DFT results

| Compound | Symmetry | System | experimental value | Functional | Result |
|---|---|---|---|---|---|
| vacancy-ordered double perovskite Cs₂SnCl₆ | - | biaxial ε∥ = -1%, (110) plane | - | GGA-PBE | ρ 3.224 g/cc; ⟨dNN⟩ 2.765 angstrom; minimum first-shell coordination distance d_min of Cs 3.772 angstrom; d_max from Cs to its first coordination shell 3.837 angstrom; ε⊥ (normal to the (110) plane) 0.771 % |
| NbWS3Se | P3m1 | -0.8% biaxial strain in the (0001) plane | - | GFN1-xTB (tight binding) | density of electronic states g(E) within roughly 0.2 eV on either side of the Fermi level 0.760 states/eV per atom; E(ε) − E(0) 1.122 meV per atom; average in-plane stress (tensile positive) -1.497 GPa |
| SnPtSe₄ | C2/m, monoclinic | biaxial ε∥ = -2.4%, (100) plane | - | PBE+D3(BJ) | d_max from Se to its first coordination shell 2.687 angstrom; ε⊥ (normal to the (100) plane) 4.678 % |
| hexagonal CuS | - | - | volume 16.96 Å³/atom (295 K, diffraction) | rev-vdW-DF2 | volume per atom 16.9 A^3/atom |